Q: What does PBEsol give for the Bi(Ti) defect in tetragonal ordered Zr0.5Ti0.5O2 (I-4m2) (1 in every 5 substituted)?
A: The a-axis lattice constant is 3.926 Å, the lattice parameter c is 10.39 Å, the average distance from the impurity site to the 6 nearest atoms is 2.196 Å and the relative change in mean atomic volume is 4.499 %.

Task: estimate the PBE result for the Ga(Cd) defect (site 3 of 6) in trigonal Cd6Se5Te (P3m1) (1 in every 18 substituted) (remark: doubtful: the moment doesn't fit the electron count, so bands are partly filled on this k-mesh).
Answer: net μ_spin per cell 0.556 μB and highest spin moment of any atom 0.081 μB

Q: What does Stillinger-Weber (force field) give for tetragonal ordered CdS0.6Te0.4 (I-4m2) (remark: without LO-TO splitting)?
A: The ω_max(Γ) is 374 cm^-1.

Q: What does PBEsol give for the Cl(N) defect (site 1 of 3) in rhombohedral ordered Hf0.6Zr0.4N (R-3m) (Cl doping level: 20%)?
A: The electronic DOS in a window of about ±0.4 eV centered on the Fermi energy is 0.398 states/eV per atom.

Task: estimate the PET-OMAD-S (machine-learned potential) result for orthorhombic ordered W0.8Mo0.2N (Amm2).
Answer: compression modulus 353 GPa

Task: estimate the r2SCAN result for a sheet of MoTe2.
Answer: ionization energy 5.02 eV

Q: What does PBEsol give for the (100) surface of tetragonal Mg3H2Cl4 (I4/mmm) (d_slab = 7.3 Å)?
A: The separation of the film's two opposite outermost atomic planes is 7.532 Å and the minimum distance between any two atoms is 1.810 Å.

Q: What does PBEsol give for a neutral Sb vacancy (next to 1 Al, 1 Ga and 2 In) in InGaAlSb3 (Cm) (36-atom cell)?
A: The mean radial shift ⟨Δr⟩ of the defect's first neighbours (negative if inward) is -0.327 Å and the largest host-atom relaxation distance is 0.693 Å.

Q: What does PBE give for KNa2Cl3 (Immm)?
A: The directionally averaged hole effective mass (harmonic mean) is 1.489 m0.

Task: estimate the PBEsol result for karelianite (vanadium(III) oxide) (remark: doubtful).
Answer: electronic DOS in a window of about ±0.2 eV centered on the Fermi energy 0.303 states/eV per atom and near-EF spin polarization 19.78 %

Q: What does PBE give for the (11-20) surface of trigonal ordered Mg0.75Zn0.25O (P3m1) (d_slab = 4.9 Å)?
A: The ionization energy is 5.35 eV.

Task: estimate the PBE+D3(BJ) result for rhombohedral Cs2Rb2Au7Sn2 (R3m) (remark: doubtful: it includes the strain energy of another functional's geometry).
Answer: ΔE_mix vs. R-3m Cs4Au7Sn2 and R-3m Rb4Au7Sn2 -8.785 meV/atom

Task: estimate the PET-MAD-S 1.6 (machine-learned potential) result for YGaO3 (C2/m).
Answer: atomic volume 13.5 Å3/atom

Task: estimate the PBEsol result for the (010) surface of β-tungsten diphosphide (d_slab = 5.6 Å).
Answer: electronic DOS in a window of about ±0.2 eV centered on the Fermi energy 0.802 states/eV per atom

Q: What does PBE give for hexagonal TiCoSi (P-62m)?
A: The ρ is 5.758 g/cm³, the average distance from each atom to its closest neighbor is 2.415 Å, the a-axis lattice constant is 6.024 Å, the lattice parameter c is 3.713 Å and the mean interatomic distance between silicon and its 9 nearest neighbouring atoms is 2.478 Å.

Task: estimate the PBE+D3(BJ) result for a freestanding sheet of orthorhombic ZrTe5 (zirconium pentatelluride) (Cmcm) (2-layer stack) (remark: doubtful: the k-points may have missed a band edge, or a crossing of bands).
Answer: ionization energy 4.44 eV

Q: What does mBJ give for the neutral V(Ge) defect (site 2 of 7) in trigonal ordered Ge0.875Si0.125 (P3m1) (supercell of 32 atoms)?
A: The highest spin moment of any atom is 0.000 μB.

Q: What does PBEsol give for tetragonal In5N2P2As (I-4m2)?
A: The atomic volume is 21.5 Å3/atom.

Task: estimate the MACE-MPA-0 (machine-learned potential) result for cubic PdTe2 (palladium ditelluride) (Pa-3).
Answer: atomic volume 25.1 Å3/atom
When PdTe2 (P-3m1) is measured, the volume is 23.90 Å³/atom (113 K, diffraction).

Q: What does r2SCAN give for the (11-20) surface of rhombohedral ordered Sn0.25Ge0.75 (R3m) (slab thickness 8.3 Å, H-passivated)?
A: The γ (relative to bulk and molecular H2) is 0.328 J m⁻².

Q: What does PBE+D3(BJ) give for a freestanding sheet of monoclinic SnPtS2Se2 (C2/m) (3-layer stack)?
A: The conduction band minimum below the vacuum level is 4.88 eV.

Q: What does PET-OMat-S (machine-learned potential) give for the (001) surface of NaCl-type indium monotelluride (d_slab = 9.4 Å)?
A: The E_surf is 0.16 J m⁻².

Task: estimate the PBE result for the (110) surface of WMoSi4 (C2/m) (8.9 Å film).
Answer: E_surf 2.18 J m⁻²

Q: What does r2SCAN+D3(BJ) give for Ga (Cmce) (remark: doubtful)?
A: The average Fermi velocity is 7.697 10⁵ m/s.

Task: estimate the PBE result for hexagonal LuPtSn (P-62m).
Answer: E_form -1.03 eV/atom

Task: estimate the WC result for the (110) surface of tetragonal AlCu (P4/mmm) (d_slab = 7.9 Å).
Answer: computed band-gap energy 0.00 eV
Experiment gives bulk AlCu (body-centered orthorhombic) a band gap of 0 eV (metallic, no gap).

Task: estimate the PBE result for the (100) surface of tetragonal RhCuAl4 (I422) (d_slab = 6.0 Å).
Answer: E_surf 1.48 J m⁻²

Task: estimate the PBE+D3(BJ) result for Bi2Sb2Se3Te3 (Pm) (remark: doubtful: the gap is so narrow that the bands may be inverted).
Answer: electron effective mass m* 0.11 m0

Task: estimate the PBEsol result for a freestanding sheet of SnPbSe2.
Answer: E_form -0.39 eV/atom

Q: What does HSE06@PBE give for the (100) surface of orthorhombic BiSbSe3 (Pnma) (d_slab = 11.6 Å)?
A: The computed band-gap energy is 1.41 eV.

Task: estimate the r2SCAN+rVV10 result for the neutral V(As) defect in tetragonal EuFe2As2 (europium iron arsenide) (I4/mmm) (25-atom cell, μi = μi(pure element)) (remark: doubtful: it includes the strain energy of another functional's geometry).
Answer: ΔEf 1.77 eV

Task: estimate the PBE+D3(BJ) result for a freestanding sheet of rhombohedral BiSbSeTe2 (R3m) (1L).
Answer: energy of cleavage 0.45 J m⁻²